First-principles data

- CrTh2N3 [Immm]: r²SCAN largest atomic moment 2.22 μB, magnetisation 0.00 T, size of the spin polarisation at Fermi level 0.0 %, lead of parallel spins over the best other order -269 meV per magnetic atom
- MnCrTe2 [P42/mmc]: r2SCAN+rVV10 largest atomic moment 4.27 μB, magnetisation 0.00 T, lead of parallel spins over the best other order -21.7 meV per magnetic atom
- Fe2CuGe [P4/mmm]: r²SCAN largest atomic moment 2.80 μB, magnetisation 0.00 T, size of the spin polarisation at Fermi level 0.0 %, lead of parallel spins over the best other order -15 meV per magnetic atom
- Li3NiNCl [P-6m2]: r²SCAN largest atomic moment 0.10 μB, magnetisation 0.01 T, size of the spin polarisation at Fermi level 5 %, lead of parallel spins over the best other order 4 meV per magnetic atom
- KNiPo2 [R-3m]: r²SCAN largest atomic moment 0.91 μB, magnetisation 0.00 T, size of the spin polarisation at Fermi level 0.0 %, lead of parallel spins over the best other order -4 meV per magnetic atom
- Li3FeMoO5 [P-1]: r²SCAN largest atomic moment 3.69 μB, magnetisation 0.52 T
- RuP [Pnma]: r²SCAN largest atomic moment 0.26 μB, magnetisation 0.00 T, size of the spin polarisation at Fermi level 0.0 %, lead of parallel spins over the best other order -8 meV per magnetic atom
- LaCoC [P42/mmc]: r2SCAN+rVV10 largest atomic moment 1.30 μB, magnetisation 0.00 T, size of the spin polarisation at Fermi level 0.0 %, lead of parallel spins over the best other order -83 meV per magnetic atom
- Ba2SnNbO6 [Fm-3m]: r²SCAN largest atomic moment 0.44 μB, magnetisation 0.00 T, lead of parallel spins over the best other order -16 meV per magnetic atom
- Cs2NaCoF6 [Fm-3m]: r2SCAN+rVV10 largest atomic moment 3.08 μB, magnetisation 0.00 T, lead of parallel spins over the best other order -1 meV per magnetic atom
- Mn3SnN antiperovskite: r²SCAN (remark: the magnetic order is undecided) largest atomic moment 3.17 μB, magnetisation 0.00 T, size of the spin polarisation at Fermi level 0.0 %, lead of parallel spins over the best other order -195 meV per magnetic atom; vs experiment: ordered moment 2.5 μB (powder, for Mn, 250 K, neutron diffraction), saturation moment per atom 0.396 μB (perovskite, ferromagnetic, per Mn atom)
- LaNi5H6 [P3m1]: r²SCAN (remark: the magnetic order is undecided) largest atomic moment 0.35 μB, magnetisation 0.10 T, size of the spin polarisation at Fermi level 2 %
- Ti3B4H [R-3m]: r²SCAN (remark: the magnetic order is undecided) largest atomic moment 0.06 μB, magnetisation 0.04 T, size of the spin polarisation at Fermi level 38 %, lead of parallel spins over the best other order 0.0 meV per magnetic atom
- TbFe2B2 [I4/mmm]: r²SCAN (remark: 4f moments left out; the magnetic order is undecided) largest atomic moment 1.69 μB, magnetisation 0.57 T, size of the spin polarisation at Fermi level 14 %, lead of parallel spins over the best other order 1 meV per magnetic atom
- KNb3S6 [P6322]: r²SCAN largest atomic moment 0.13 μB, magnetisation 0.03 T, size of the spin polarisation at Fermi level 31 %
- SnVS2 [P63/mmc]: r²SCAN largest atomic moment 0.82 μB, magnetisation 0.00 T, size of the spin polarisation at Fermi level 0.0 %, lead of parallel spins over the best other order -19 meV per magnetic atom
- perovskite TlCrO3: r²SCAN largest atomic moment 2.37 μB, magnetisation 0.00 T, lead of parallel spins over the best other order -30 meV per magnetic atom; vs experiment: ordered moment 2.46 μB (for Cr, at 1.5 K, by neutron diffraction, on a polycrystal)
- CsMnP [P4/nmm]: r2SCAN+rVV10 largest atomic moment 3.88 μB, magnetisation 0.00 T, lead of parallel spins over the best other order -465 meV per magnetic atom; vs experiment: ordered moment 3.55 μB (for Mn, at 5 K, by neutron diffraction, on a powder)
- Mn2Ga2S5 [P-3m1]: r²SCAN largest atomic moment 4.27 μB, magnetisation 0.00 T, lead of parallel spins over the best other order -57 meV per magnetic atom
- Ca2CuFeO6 [R-3]: r2SCAN+U largest atomic moment 3.04 μB, magnetisation 0.00 T, lead of parallel spins over the best other order -17 meV per magnetic atom
- Na2IrO3 [C2/m]: r²SCAN (remark: the magnetic order is undecided) largest atomic moment 0.45 μB, magnetisation 0.00 T, size of the spin polarisation at Fermi level 0.0 %, lead of parallel spins over the best other order -1 meV per magnetic atom; vs experiment: ordered moment 0.22 μB (single crystal, for Ir, single-crystal neutron diffraction)
- Ti3InN [Pm-3m]: r2SCAN+rVV10 largest atomic moment 0.37 μB, magnetisation 0.00 T, size of the spin polarisation at Fermi level 0.0 %, lead of parallel spins over the best other order -7 meV per magnetic atom
- LiCrO2 [P4/mmm]: r2SCAN+U largest atomic moment 2.31 μB, magnetisation 0.00 T, lead of parallel spins over the best other order -164 meV per magnetic atom; vs experiment: LiCrO2 (R-3m): ordered moment 2.68 μB (for Cr, give or take 0.13)
- Ce3Ni2Al3B [P-62m]: r²SCAN largest atomic moment 0.68 μB, magnetisation 0.17 T, size of the spin polarisation at Fermi level 52 %, lead of parallel spins over the best other order 5 meV per magnetic atom
- MgMn2Bi2 [P-3m1]: r2SCAN+rVV10 largest atomic moment 4.30 μB, magnetisation 0.00 T, lead of parallel spins over the best other order -198 meV per magnetic atom
- DyIr2Be3 [P6/mmm]: r²SCAN (remark: 4f moments left out; the magnetic order is undecided) largest atomic moment 0.10 μB, magnetisation 0.06 T, size of the spin polarisation at Fermi level 14 %, lead of parallel spins over the best other order 1.9 meV per magnetic atom
- CoPtCu2Au7O2 [P3m1]: r2SCAN+rVV10 (remark: the magnetic order is undecided) largest atomic moment 0.06 μB, magnetisation 0.00 T, size of the spin polarisation at Fermi level 0.0 %, lead of parallel spins over the best other order -1 meV per magnetic atom
- Heusler Co2FeIn [Fm-3m]: r²SCAN largest atomic moment 3.06 μB, magnetisation 1.22 T, size of the spin polarisation at Fermi level 44 %, lead of parallel spins over the best other order 108 meV per magnetic atom
- Yb2Ge [Fm-3m]: r²SCAN (remark: the magnetic order is undecided) largest atomic moment 0.10 μB, magnetisation 0.02 T, size of the spin polarisation at Fermi level 79 %, lead of parallel spins over the best other order 0.0 meV per magnetic atom
- Ca5SnSb2 [I4/mcm]: r2SCAN+rVV10 largest atomic moment 0.14 μB, magnetisation 0.05 T, size of the spin polarisation at Fermi level 73 %, lead of parallel spins over the best other order 121 meV per magnetic atom
- TaMnFeRu [F-43m]: r²SCAN largest atomic moment 3.62 μB, magnetisation 0.00 T, size of the spin polarisation at Fermi level 0.0 %, lead of parallel spins over the best other order -42 meV per magnetic atom
- MnCl3 [R-3c]: r2SCAN+rVV10 largest atomic moment 4.01 μB, magnetisation 0.55 T, lead of parallel spins over the best other order 31 meV per magnetic atom